{"compound": "Na₂ZnV₃O₈", "space_group": "R3̄m", "method": "r2SCAN", "largest single-site spin moment (m_max) [μ_B]": 1.080}
{"compound": "Co₃Pt₂Cu₃", "space_group": "P4mm", "system": "-1% biaxial strain in the (001) plane", "method": "LDA", "net magnetic moment μ [μB per atom]": 0.68}
{"compound": "Pr2CuO4", "space_group": "I4/mmm", "method": "PBEsol", "mean density of states in a window of roughly ±0.2 eV centred on EF [states/eV per atom]": 1.935, "spin polarization P close to the Fermi level [%]": 96.32, "largest single-site spin moment (m_max) [μ_B]": 1.688, "experiment": "ordered moment = 0.4 μB (for Cu, neutron diffraction)"}
{"compound": "CoPb₂TeO₆", "space_group": "Fm3̄m", "system": "+3% biaxial strain in the (001) plane", "method": "PBEsol", "remark": "not the ground state", "net magnetic moment μ [μB per atom]": 0.30}
{"compound": "CuPt-ordered In₀.₅Ga₀.₅As", "system": "+1.5% uniaxial strain along [0001]", "method": "PBEsol", "calculated energy band gap [eV]": 0.00, "experiment": "unstrained In0.5Ga0.5As (alloy, F-43m): band gap = 0.81 eV"}
{"compound": "CuCo₇", "space_group": "P4/mmm", "method": "LDA", "remark": "doubtful: it includes the strain energy of another functional's geometry", "formation energy per atom [eV atom⁻¹]": 0.09}
{"compound": "Sc₂Ni₂SnTe", "space_group": "R3m", "method": "PBE", "calculated min. direct gap [eV]": 0.782}
{"compound": "Zr₂InC MAX phase", "system": "-1% uniaxial strain along [0001]", "method": "PET-OMat-S (machine-learned potential)", "cell volume per atom [Å³/atom]": 18.4}
{"compound": "rhombohedral Cr2Se3", "space_group": "R-3", "system": "+1.2% biaxial strain in the (0001) plane", "method": "PBE", "cell parameter a [angstrom]": 6.421, "lattice parameter c [angstrom]": 17.44, "crystallographic density Dx [g/cm3]": 5.456, "mean NN distance [angstrom]": 2.536, "d_min(Cr–first shell) [angstrom]": 2.531, "maximum first-shell Cr–neighbour separation r_max [angstrom]": 2.576, "experiment": "unstrained Cr2Se3 (M (monoclinic, I2/m), C2/m): density = 5.84 g/cm³ (X-ray density); unstrained Cr2Se3 (R-3): a = 6.25, c = 17.28 Å (diffraction)"}
{"compound": "NaCu₃O₂", "space_group": "R3̄m", "method": "PBEsol", "harmonic mean of the directional hole effective masses [m_e]": 0.781, "Voigt–Reuss–Hill shear modulus [GPa]": 6.62, "VRH-averaged elastic modulus E [GPa]": 19.28, "C11 [GPa]": 96.30, "C12 [GPa]": 86.87}
{"compound": "Ta₃VO₁₀", "space_group": "Pm", "system": "+1.5% biaxial strain in the (001) plane", "method": "r2SCAN", "maximum first-shell O–neighbour separation r_max [angstrom]": 2.166, "strain perpendicular to the (001) plane [%]": -1.225}
{"compound": "CoNi₇Si₃Ge", "space_group": "Pm", "system": "+2.4% uniaxial strain along [001]", "method": "PBEsol", "calculated energy band gap [eV]": 0.00}
{"compound": "Al3P2As", "space_group": "Cm", "method": "optB86b-vdW", "remark": "doubtful: it includes the strain energy of another functional's geometry", "relative energy vs. Imm2 ordering [meV per atom]": 1.904}
{"compound": "MoSiC2", "space_group": "P-4m2", "method": "PBE", "C13 [GPa]": 166.4, "C33 [GPa]": 340.8, "C44 [GPa]": 67.53, "polycrystalline Poisson's ratio ν (Hill average)": 0.352, "isotropic aggregate VP [km s⁻¹]": 7.533, "transverse wave speed cT in a polycrystalline solid [km s⁻¹]": 3.599}
{"compound": "Ru", "space_group": "Fm3̄m", "method": "r2SCAN", "C44 [GPa]": 256.4, "polycrystalline Poisson's ratio ν (Hill average)": 0.256, "isotropic aggregate VP [km s⁻¹]": 6.904, "transverse wave speed cT in a polycrystalline solid [km s⁻¹]": 3.953, "θD^el [K]": 548.3, "experiment": "Ru (P63/mmc): longitudinal speed of sound = 6530 m/s; Ru (hcp, P63/mmc): Poisson's ratio = 0.25, transverse speed of sound = 3740 m/s, or 3.74 km/s; Ru (hexagonal, P63/mmc): Debye temperature = 600 K (approximate)"}
{"compound": "AlSn", "space_group": "C2/m", "method": "PBE+D3(BJ)", "formation energy per atom [eV atom⁻¹]": 0.12}
{"compound": "ordered Ge₀.₁₂₅Si₀.₈₇₅", "space_group": "P4̄3m", "system": "-2.25% biaxial strain in the (001) plane", "method": "GFN1-xTB (tight binding)", "cell volume per atom [Å³/atom]": 21.8}
{"compound": "GaAlBN3", "space_group": "P63mc", "method": "r2SCAN+D3(BJ)", "calculated energy band gap [eV]": 1.85}
{"compound": "ordered Zr₀.₇₅Ti₀.₂₅O₂", "space_group": "Amm2", "system": "at 8 GPa", "method": "LDA", "effective mass of electrons [m_e]": 1.16}
{"compound": "CdGa₂S₄", "space_group": "Fd3̄m", "method": "mBJ", "effective mass of electrons [m_e]": 0.49, "experiment": "CdGa2S4 (I-4): electron mass = 0.19 m_e (single crystal, in the basal plane, 10 K, analysis of measured exciton spectra)"}
{"compound": "ordered PbS₀.₅Se₀.₅", "space_group": "R3̄m", "method": "LAK", "remark": "doubtful: it includes the strain energy of another functional's geometry", "formation energy per atom [eV atom⁻¹]": -0.74}
{"compound": "SnBi₂Se₂Te₂", "system": "two-dimensional structure", "method": "HSE06", "remark": "doubtful", "VBM depth below vacuum [eV]": 4.91}
{"compound": "SrAl₂SnO₆", "space_group": "R32", "method": "revPBE", "effective mass of electrons [m_e]": 0.26}
{"compound": "Ba₂MnFeO₆", "space_group": "P4/mmm", "system": "+2% biaxial strain in the (001) plane", "method": "PBEsol", "net magnetic moment μ [μB per atom]": 0.67}